MACE-MPA-0 (machine-learned potential) predicts that Ge3Si3N8 (R3) (remark: without LO-TO splitting) has a highest phonon wavenumber at q = 0 (without LO–TO splitting) of 877 cm⁻¹.

PET-MAD-S 1.6 (machine-learned potential) predicts that AuCu2AsSe4 (P-42m, No. 111) has a volume per atom of 23 A^3/atom.

LDA gives Pb4SSeTe2 (C2/m, No. 12) (uniaxial [100] strain of +1.5%) a strain energy of 0.952 meV per atom and a uniaxial tensile stress (negative in compression) of 0.719 GPa.

r²SCAN gives a 2D sheet of ordered AlSe0.5S0.5 (in the unit cell of Ga2SeS) a valence band maximum below the vacuum level of 6.1 eV.

vdW-DF-cx predicts that ZrTi6PtSi8 (Pm) (at 7.5 GPa) has a density of states within about 0.4 eV of the Fermi energy of 0.497 states/eV per atom.

PBEsol gives SrLa (Cmmm, No. 65) a mass per unit volume of 4.549 g cm⁻³, a mean NN distance of 3.716 Å, a lattice parameter along the a axis of 4.151 Å, a lattice constant b of 6.164 Å, a c-axis lattice parameter of 6.463 Å and a ⟨d_NN⟩ (La site, 8-fold coordination) of 3.778 Å.

PBE gives L12 Ni3Fe (Pm-3m) a net magnetic moment μ of 1.2 Bohr magnetons per atom. In experiments on it, the saturation moment per atom is 1.22 μB (single crystal, 300 K, atomically ordered, volume magnetization).

PBEsol gives In2GaBAs4 (Pm) an E_f of 0.0 eV atom⁻¹.

PBE gives Al (Fm-3m) a volume per atom of 17 A^3/atom. When Al (Fm-3m) is measured, the volume is 16.41 Å³/atom (diffraction).

PET-OMat-S (machine-learned potential) predicts that HfTi3C3N (R3m, No. 160) (-1% equibiaxial strain in (0001)) has a volume per atom of 11 A^3/atom.

PET-MAD-S 1.6 (machine-learned potential) predicts that In2GaAlSb4 (R3m, No. 160) has a volume per atom of 32 A^3/atom.

PBE predicts that LiAsF6 (R-3, No. 148) (in the unit cell of LiPF6) (remark: doubtful) has a harmonic mean of the directional hole effective masses of 8.641 m_0.

MACE-MPA-0 (machine-learned potential) gives AuAg7InBi (Pm, No. 6) a G_Hill of 12.77 GPa, an E_VRH of 35.53 GPa, a Poisson's ratio ν_H in the Hill approximation of 0.392, a polycrystalline longitudinal sound velocity of 2.648 km s⁻¹, a speed of sound (shear waves, polycrystal) of 1.118 km s⁻¹ and an elastic Debye temperature θ_D of 137.0 K.

LAK gives AlSb (P4/mmm) (remark: doubtful) a density of states within about 0.2 eV of the Fermi energy of 0.410 states/eV per atom.

PBEsol predicts that CaMgAsBr (Pmm2, No. 25) has a mass per unit volume of 2.883 g cm⁻³, a mean NN distance of 2.673 Å, a lattice parameter along the a axis of 4.641 Å, a lattice constant b of 4.744 Å, a c-axis lattice parameter of 5.736 Å and a ⟨d_NN⟩ (Br site, 4-fold coordination) of 2.854 Å.

MACE-MPA-0 (machine-learned potential) predicts that Mg3CuO4 (Cm) has a volume per atom of 11 A^3/atom.

r2SCAN+rVV10 gives GaB3N4 (Imm2, No. 44) (P = 3 GPa) a lattice parameter along the a axis of 2.637 Å, a lattice constant b of 12.42 Å, a c-axis lattice parameter of 4.733 Å, a mass per unit volume of 3.389 g cm⁻³ and a mean NN distance of 1.498 Å.

WC predicts that CdZn3S3Se (Pm) (remark: doubtful: it includes the strain energy of another functional's geometry) has an E_f of -0.7 eV atom⁻¹.

r²SCAN gives BaFeVF7 (C2, No. 5) a net magnetic moment μ of 0.0 Bohr magnetons per atom.

PBEsol predicts that NaAgB2Se4 (I422, No. 97) (P = 8 GPa) has a lattice parameter along the a axis of 6.868 Å, a c-axis lattice parameter of 5.453 Å, a mass per unit volume of 6.046 g cm⁻³, a mean NN distance of 2.221 Å, a shortest Ag–neighbor distance in the first coordination shell of 2.727 Å and a first-shell Ag bond distance (max.) of 2.925 Å.

PET-OMAD-S (machine-learned potential) gives Cs4GaNbBr12 (R-3m, No. 166) a volume per atom of 34 A^3/atom.

PBEsol gives NbVCo3Cu3 (P-4m2, No. 115) a volume per atom of 12 A^3/atom.

PBEsol gives K3BaSe2Cl (P4/mmm, No. 123) a volume per atom of 38 A^3/atom.

PBEsol gives Mg2CdZn2O5 (Imm2, No. 44) (remark: doubtful) a total (electronic + ionic) dielectric constant of 9.